Computed values

wurtzite BeSe by revPBE → calculated band gap 3.93 eV; vs experiment: BeSe (adamantine, F-43m): band gap = 4.3 eV (300 K)
SrCl2 (Pnnm), on the lattice of CaCl2 by PBEsol → lowest optical phonon at the zone centre (negative if imaginary) -30.58 cm⁻¹
rock-salt NiO, +1.5% biaxial strain in the (001) plane, other dimensions held by LDA (remark: not the ground state) → net magnetic moment 0.23 μB/atom
HfSiO4 (C2), at 4 GPa by PBEsol → hole mass (harmonic mean over directions) 2.889 m_e
CdCl2 (R-3m) by r2SCAN+D3(BJ) (remark: without LO-TO splitting) → highest zone-center phonon frequency 234 cm-1
hafnium cobalt iridium silicide (Hf2CoIr3Si4) (C222) by LDA (remark: doubtful: it includes the strain energy of another functional's geometry) → formation energy -0.86 eV/atom
GaAsP2, isolated sheet, +0.75% uniaxial strain along a shortest lattice vector by PBE → calculated smallest direct gap 0.420 eV
Mo4Te3 (R-3m) by PBE+D3(BJ) → density of states within about 0.2 eV of the Fermi level 0.799 states/eV per atom
WMoO5 (I4mm) by PBE → volume 17.9 Å³/atom
intermetallic Mg5AgAuZn5 (Pm), -1.5% biaxial strain in the (010) plane by PBEsol → volume 17.5 Å³/atom
FePtPd2 (Fm-3m), at 6 GPa by r²SCAN → net magnetic moment 1.03 μB/atom
AgScO2 (P3m1) by MACE-MPA-0 (machine-learned potential) → volume 16.0 Å³/atom
SiO2 (I41/amd) by SevenNet-l3i5 (machine-learned potential) → volume 8.8 Å³/atom; vs experiment: SiO2 (P3221): volume = 13.03 Å³/atom (diffraction)
NbGaO2Se2, isolated sheet by r²SCAN (remark: doubtful) → electron affinity 4.30 eV
Se (P3121), -0.75% biaxial strain in the (0001) plane by PBE+D3(BJ) (remark: without LO-TO splitting) → highest zone-center phonon frequency 201 cm-1; vs experiment: unstrained Se (trigonal, P3121): highest zone-centre phonon = 237 cm⁻¹ (A1 mode, Raman scattering)
ordered Si0.5Sn0.5 (Pm) by r²SCAN (remark: doubtful: it includes the strain energy of another functional's geometry) → formation energy 0.19 eV/atom